Task: estimate the r2SCAN+D3(BJ) result for Lu₃H₃I₂ClBr₃ in Cm, no. 8 (remark: without LO-TO splitting).
Answer: ω_max(Γ) 1169 1/cm

Q: What does PBEsol give for ordered HgSe₀.₈Te₀.₂ in R3m, no. 160 (-2.4% strain applied along the [0001] axis) (remark: without LO-TO splitting)?
A: The ω_max(Γ) is 176 1/cm.

Task: estimate the vdW-DF2 result for PbHgF₆ in R3̄, no. 148 (remark: without LO-TO splitting).
Answer: ω_max(Γ) 446 1/cm

Task: estimate the BEEF-vdW result for KNaRb₂H₄ in Cmmm, no. 65 (remark: without LO-TO splitting).
Answer: ω_max(Γ) 828 1/cm

Q: What does r2SCAN give for Cu2SnS3 in Cc (-1% uniaxial strain along [001]) (remark: without LO-TO splitting)?
A: The ω_max(Γ) is 356 1/cm.

Task: estimate the MACE-MPA-0 (machine-learned potential) result for TiCu2Al in P4mm (remark: without LO-TO splitting).
Answer: ω_max(Γ) 293 1/cm

Task: estimate the MACE-MPA-0 (machine-learned potential) result for K3RbAg2Sb2 in Pm (remark: without LO-TO splitting).
Answer: ω_max(Γ) 187 1/cm

Task: estimate the r2SCAN result for Eu₂O₂Se in P3̄m1, no. 164 (-3% strain along the [112̄0] axis, no transverse cell relaxation) (remark: without LO-TO splitting).
Answer: ω_max(Γ) 413 1/cm

Q: What does PET-MAD-S 1.6 (machine-learned potential) give for Na2ScInBr6 in R3 (remark: without LO-TO splitting)?
A: The ω_max(Γ) is 233 1/cm.

Task: estimate the PBEsol result for BiTlMgCl₆ in P312, no. 149 (+1.2% (112̄0) biaxial strain) (remark: without LO-TO splitting).
Answer: ω_max(Γ) 271 1/cm

Task: estimate the r2SCAN+D3(BJ) result for SrHe₂TiF₆ in Fm3̄m, no. 225 (at the lattice parameters of CaHe₂TiF₆) (remark: without LO-TO splitting).
Answer: ω_max(Γ) 735 1/cm

Task: estimate the PBEsol result for silver aluminum disulfide (AgAlS₂) in P3m1, no. 156 (-1.5% (0001) biaxial strain) (remark: without LO-TO splitting).
Answer: ω_max(Γ) 459 1/cm

Task: estimate the PBEsol result for Zn₂Hg₃Se₂Te₃ in Imm2, no. 44 (remark: without LO-TO splitting).
Answer: ω_max(Γ) 190 1/cm

Q: What does PBEsol give for ScIn2N3 in P3m1 (remark: without LO-TO splitting)?
A: The ω_max(Γ) is 616 1/cm.

Q: What does PBEsol give for LaCaNaF₆ in P3, no. 143 (-2% (0001) biaxial strain) (remark: without LO-TO splitting)?
A: The ω_max(Γ) is 413 1/cm.

Task: estimate the HSE06 result for PdRuAl₂ in Fm3̄m, no. 225 (at the lattice parameters of Hf₂RuPd) (remark: without LO-TO splitting).
Answer: ω_max(Γ) 175 1/cm

Q: What does SevenNet-0 (machine-learned potential) give for CoAg₂SiO₄ in I4̄2m, no. 121 (remark: without LO-TO splitting)?
A: The ω_max(Γ) is 776 1/cm.

Task: estimate the PBEsol result for Sn₂PbSrO₆ in Imm2, no. 44 (remark: without LO-TO splitting).
Answer: ω_max(Γ) 716 1/cm

Task: estimate the MACE-MPA-0 (machine-learned potential) result for Ga₂PdY in R3̄m, no. 166 (remark: without LO-TO splitting).
Answer: ω_max(Γ) 196 1/cm

As measured, TaAs (I41md) has a highest zone-centre phonon of 261 cm⁻¹ (at room temperature, by polarised Raman scattering, on a single crystal).
Task: estimate the PBEsol result for tantalum arsenide (TaAs) in I4₁md, no. 109 (under 8 GPa) (remark: without LO-TO splitting).
Answer: ω_max(Γ) 278 1/cm

Q: What does r2SCAN give for BAl3Sb4 in R3m (at 0.5 GPa) (remark: without LO-TO splitting)?
A: The ω_max(Γ) is 547 1/cm.

In the lab, unstrained NiWO4 (monoclinic wolframite, P2/c) shows a highest zone-centre phonon of 892 cm⁻¹ (single crystal, 300 K, polarized Raman scattering).
Task: estimate the SevenNet-l3i5 (machine-learned potential) result for nickel(II) tungstate (NiWO₄) in P2/c, no. 13 (-3% (100) biaxial strain) (remark: not the ground state; without LO-TO splitting).
Answer: ω_max(Γ) 853 1/cm

Q: What does PET-OMat-S (machine-learned potential) give for GaZn₂Ti in P4/mmm, no. 123 (remark: without LO-TO splitting)?
A: The ω_max(Γ) is 265 1/cm.

Task: estimate the r2SCAN result for PdFe₄Ti in F4̄3m, no. 216 (remark: doubtful; without LO-TO splitting).
Answer: ω_max(Γ) 406 1/cm